As measured, Ru2FeSn (Fm-3m) has an ordered moment of 3.16 μB (for Fe, at 15 K, by neutron diffraction, on a powder). We ran r²SCAN+rVV10 on Ru2FeSn (Fm-3m) and found that its near-Fermi-level density of states (DOS, window half-width ≈ 0.4 eV) is 0.437 states/eV per atom, its degree of spin polarisation around E$_{F}$ is 26.18 % and its largest local magnetic moment (spin contribution) is 3.301 μ_B.

When Al$_{4}$In$_{4}$ScY$_{3}$N$_{12}$ (P3m1) is calculated with r2SCAN meta-GGA, the hole eff. mass (directional harmonic avg.) is 0.726 mₑ and the mixing enthalpy with respect to P3m1 ScInAlN$_{3}$ and P3m1 YInAlN$_{3}$ is 6.973 meV/atom.